Simulation summary

FeMoPSb (space group P3m1, #156) (lattice parameters set to FeMoPAs values) was studied in WC, where its density of states at the Fermi energy equals 0.558 states/eV per atom and its average Fermi velocity equals 2.929 10⁵ m/s. Within SevenNet-0 (machine-learned potential), ordered In₁.₅Al₀.₅O₃ (space group R3, #146) (+2% equibiaxial strain in (10-10), other strain components zero) is found to have a total energy per atom referenced to zero strain of 9.846 meV per atom and an average in-plane stress (tensile positive) of 6.326 GPa. Measurements on Cl2Pb (Pnma) find a volume of 25.91 Å³/atom (diffraction). Within LAK, Cl₂Pb (space group P4₂/mnm, #136) is found to have a mean atomic volume of 34.8 Å³/atom. Ga2B3N4P (space group Imm2) was studied in DFT (PBE), where its direction-averaged hole mass m_h (harmonic mean) equals 0.399 m₀. Within DFT (PBEsol), Hf₂MoN₆Ti₃ (space group Cm, #8) is found to have an average of the 6 shortest interatomic distances from the Mo site of 2.209 Å. F₂Ge (space group Pnma, #62) ((001) biaxial strain, ε = -1.5%) was studied in revPBE+D3(BJ), where its m_e* equals 1.00 m₀. CdAlGaS4 (space group I-4) (-3% biaxial strain in the (110) plane, other dimensions held) was studied in HSEsol, where its computed minimum direct band gap equals 3.468 eV. Within DFT (PBE), ordered Ge₁.₅Si₁.₅N₄ (space group C2, #5) ((010) biaxial strain, ε = -1%) is found to have a total energy per atom referenced to zero strain of 2.128 meV per atom and an average in-plane stress (tensile positive) of -3.064 GPa.